We ran optB88-vdW on HfTiTa2N4 (space group P2/m, no. 10) and found that its volume is 11 A^3/atom.
When InGaN2 (space group P-4m2) is calculated with PET-MAD-S 1.6 (machine-learned potential), the c44 is 111.6 GPa, the Poisson's ratio νH in the Hill approximation is 0.292, the HV (empirical estimate) is 11.71 GPa, the speed of sound (longitudinal, polycrystalline) is 6.324 km/s, the aggregate shear-wave velocity VS is 3.427 km/s and the Debye temperature derived from elastic moduli is 479.8 K.
When Cs2Au2Br5Cl (space group Fmm2, no. 42) is calculated with DFT-PBE, the volume is 37 A^3/atom.
When Cr2AlAs (space group P21) (+3% biaxial strain in the (100) plane, other dimensions held) is calculated with rSCAN, the total magnetic moment per atom is 1.0 μB/atom.
When Mg2Zn3O5 (space group Imm2, no. 44) (-1.5% axial strain in the [100] direction) is calculated with MACE-MPA-0 (machine-learned potential), the volume is 12 A^3/atom.
When CaGa4O7 (space group C2/c, no. 15) is calculated with DFT-PBE, the lattice constant a is 13.27 angstrom, the b is 9.223 angstrom, the unit-cell edge length c is 5.681 angstrom, the volumetric mass density is 4.250 g cm⁻³, the average distance from each atom to its closest neighbor is 1.890 angstrom and the cell angle beta (conventional cell) is 104.5 deg.
When O3-NaCoO2 (space group R-3m) is calculated with DFT-PBEsol, the c33 is 227.4 GPa and the c44 is 76.67 GPa.
We ran revPBE on BaAl2ZrO6 (space group I-42m, no. 121) and found that its electron effective mass m* is 2.07 mₑ.
When an atomically thin sheet of MoWS4 (biaxial in-plane strain ε = +1.5%) is calculated with hybrid DFT (HSE06), the electron affinity χ is 4.1 eV.
When InGaScAlS6 (space group R3, no. 146) is calculated with SevenNet-0 (machine-learned potential), the shear modulus (VRH average) is 24.88 GPa, the aggregate Young's modulus Y (VRH) is 67.36 GPa, the c11 is 119.8 GPa, the c12 is 69.50 GPa, the c13 is 51.23 GPa and the c33 is 111.6 GPa.
We ran rev-vdW-DF2 on NbW3S8 (space group P-6m2, no. 187) and found that its mean density of states in a window of roughly ±0.4 eV centred on EF is 0.192 states/eV per atom.
We ran DFT-PBE on RuIrCo (space group Imm2, no. 44) and found that its lattice constant a is 2.676 angstrom, its b is 3.696 angstrom, its unit-cell edge length c is 7.893 angstrom, its volumetric mass density is 14.98 g cm⁻³, its average distance from each atom to its closest neighbor is 2.607 angstrom and its d_min(Co–first shell) is 2.621 angstrom.
We ran revPBE on NiAl4 (space group C2/m, no. 12) and found that its mean density of states in a window of roughly ±0.2 eV centred on EF is 0.351 states/eV per atom.
We ran SevenNet-l3i5 (machine-learned potential) on LiScFe2O4 (space group P4/mmm) (at 6 GPa) and found that its volume is 11 A^3/atom.
We ran DFT-PBEsol on Fe4TeSO12 (space group Cmmm, no. 65) and found that its E_f is -1.1 eV per atom.
We ran DFT-PBEsol on KLaHfPbO6 (space group F-43m, no. 216) (remark: doubtful) and found that its hole effective mass (harmonic mean over directions) is 1.363 mₑ.
When Ga3AlN4 (space group P3m1, no. 156) (+1.6% axial strain in the [0001] direction) is calculated with PBEsol+D3, the electron effective mass m* is 0.20 mₑ.
When an atomically thin sheet of ZrSnS4 (biaxial in-plane strain ε = +1%) is calculated with DFT-PBE, the average distance from each atom to its closest neighbor is 2.582 angstrom, the geometric thickness (center to center of the outermost atoms) is 2.903 angstrom, the d_min(S–first shell) is 2.576 angstrom and the longest S bond length in the first coordination shell is 2.659 angstrom.
We ran PET-OMAD-S (machine-learned potential) on KC (space group Immm) and found that its shear modulus (VRH average) is 6.65 GPa, its aggregate Young's modulus Y (VRH) is 17.88 GPa, its relative energy vs. the I41/acd polymorph is 2.680 meV/atom, its Poisson's ratio νH in the Hill approximation is 0.344, its speed of sound (longitudinal, polycrystalline) is 4.101 km/s and its aggregate shear-wave velocity VS is 1.997 km/s.
When Hf4NbC5 (space group R-3m, no. 166) is calculated with PW91 (remark: doubtful: it includes the strain energy of another functional's geometry), the E_f is -0.9 eV per atom.
When In5AlN6 (space group Cm, no. 8) (pressurized to 10 GPa) is calculated with SevenNet-l3i5 (machine-learned potential), the volume is 14 A^3/atom.
Experimentally, In2O3 (R-3c) has a volume of 12.61 Å³/atom (diffraction). When Rh2O3(II)-type diindium trioxide is calculated with DFT-PBE, the volume is 13 A^3/atom.
When CaC2-type calcium dioxide is calculated with MACE-MPA-0 (machine-learned potential) (remark: without LO-TO splitting), the highest optical phonon frequency at Γ is 827 cm-1.
When Cd2CoWO6 (space group P21/c, no. 14) is calculated with PBE+U, the volume is 12 A^3/atom.
Experimentally, unstrained ZnS (4H, P63mc) has a band gap of 3.85 eV. When 4H-zinc monosulfide (-4.5% (0001) biaxial strain) is calculated with GW (G₀W₀@PBE), the calculated band-gap energy is 3.1 eV.
We ran DFT-PBE on HfMoN2 (space group P4/mmm, no. 123) and found that its mean density of states in a window of roughly ±0.2 eV centred on EF is 0.636 states/eV per atom and its avg. Fermi velocity vF is 4.818 10⁵ m/s.
We ran PET-OMat-S (machine-learned potential) on TiHfC2 (space group P63mc) and found that its bulk modulus B0 is 155 GPa.
When Zn2HfGeO6 (space group R3) is calculated with DFT-PBEsol (remark: without LO-TO splitting), the highest optical phonon frequency at Γ is 751 cm-1.
We ran DFT (LDA) on HgZnSSe (space group R3m, no. 160) (biaxially strained by +3% in the (0001) plane, cell otherwise fixed) and found that its strain energy per atom is 18.62 meV/atom and its average in-plane stress (tensile positive) is 4.016 GPa.
When an atomically thin sheet of VSe2 (vanadium(IV) selenide) (biaxial in-plane strain ε = -1%) is calculated with DFT-PBEsol, the lowest zone-centre optic mode frequency (negative when imaginary) is 124.5 cm-1.
We ran DFT (LDA) on AlInGa2P3As (space group Imm2, no. 44) (remark: doubtful: it includes the strain energy of another functional's geometry) and found that its total energy with respect to the Pm-ordered phase is -0.156 meV/atom.
We ran PET-OMat-S (machine-learned potential) on SnSi2Ge3 (space group I-4m2) (-0.75% biaxial strain in the (001) plane) and found that its volume is 24 A^3/atom.